Calculations on BaAg2 [P6/mmm] with r2SCAN (remark: without LO-TO splitting) yield a highest Γ-point phonon frequency of 126 cm-1.
With r2SCAN, we obtain for LaRu3B2 [P6/mmm] (remark: without LO-TO splitting) a highest Γ-point phonon frequency of 575 cm-1.
With r2SCAN, we obtain for LaBi2TaO7 [Imma] (remark: has imaginary modes; without LO-TO splitting) a highest Γ-point phonon frequency of 889 cm-1.
With r2SCAN, we obtain for Rb2Cu2TiS4 [P42/mcm] (remark: without LO-TO splitting) a highest Γ-point phonon frequency of 445 cm-1.
With r2SCAN+rVV10, we obtain for Cu2HgSiTe3S [Cm] (remark: without LO-TO splitting) a highest Γ-point phonon frequency of 453 cm-1.
Calculations on Li13P4N10Cl3 [Fm-3m] with r2SCAN (remark: has imaginary modes; without LO-TO splitting) yield a highest Γ-point phonon frequency of 1177 cm-1.
With r2SCAN+U, we obtain for HfV2O6 [C2/m] (remark: without LO-TO splitting) a highest Γ-point phonon frequency of 971 cm-1.
With r2SCAN, we obtain for Mg2BN2Br [C2/c] (remark: without LO-TO splitting) a highest Γ-point phonon frequency of 1758 cm-1.
Calculations on CaSe2O5 [C2/c] with r2SCAN (remark: has imaginary modes; without LO-TO splitting) yield a highest Γ-point phonon frequency of 887 cm-1.
With r2SCAN+rVV10, we obtain for C14H14CdN4S2 [P21/c] (remark: without LO-TO splitting) a highest Γ-point phonon frequency of 3186 cm-1.
Calculations on NiAs-type NiBi with r2SCAN (remark: without LO-TO splitting) yield a highest Γ-point phonon frequency of 208 cm-1.
With r2SCAN, we obtain for LaMg2H7 [P41212] (remark: without LO-TO splitting) a highest Γ-point phonon frequency of 1321 cm-1.
With r2SCAN, we obtain for Cu2ZnGeTe2S2 [C2] (remark: without LO-TO splitting) a highest Γ-point phonon frequency of 328 cm-1.
With r2SCAN+U, we obtain for maricite NaFePO4 (remark: has imaginary modes; without LO-TO splitting) a highest Γ-point phonon frequency of 1089 cm-1.
With r2SCAN+rVV10, we obtain for CsC3N3Se3 [C2/c] (remark: without LO-TO splitting) a highest Γ-point phonon frequency of 2193 cm-1.
Calculations on InRuO4 [P21/c] with r2SCAN (remark: without LO-TO splitting) yield a highest Γ-point phonon frequency of 748 cm-1.
Calculations on ZrSnO4 [Cmmm] with r2SCAN (remark: without LO-TO splitting) yield a highest Γ-point phonon frequency of 765 cm-1.
With r2SCAN+U, we obtain for inverse spinel NiAl2O4 [Imma] (remark: has imaginary modes; without LO-TO splitting) a highest Γ-point phonon frequency of 781 cm-1. When NiAl2O4 (alloy, Fd-3m) is measured, the highest zone-centre phonon is 748 cm⁻¹ (nanostructure, Raman).
With r2SCAN, we obtain for NaGdRe4O16·4H2O [P-4n2] (remark: without LO-TO splitting) a highest Γ-point phonon frequency of 3622 cm-1.
Calculations on Dy3GaS6 [Cmc21] with r2SCAN (remark: without LO-TO splitting) yield a highest Γ-point phonon frequency of 374 cm-1.
Calculations on GdFeO3-type TbVO3 with r2SCAN+U (remark: without LO-TO splitting) yield a highest Γ-point phonon frequency of 665 cm-1.
With r2SCAN, we obtain for PbBiO(AsO4) [C2/m] (remark: has imaginary modes; without LO-TO splitting) a highest Γ-point phonon frequency of 832 cm-1.
With r2SCAN+U, we obtain for AgFe3(SO4)2(OH)6 [R-3m] (remark: without LO-TO splitting) a highest Γ-point phonon frequency of 3578 cm-1.
With r2SCAN+U, we obtain for BaWF7 [P21/m] (remark: has imaginary modes; without LO-TO splitting) a highest Γ-point phonon frequency of 649 cm-1.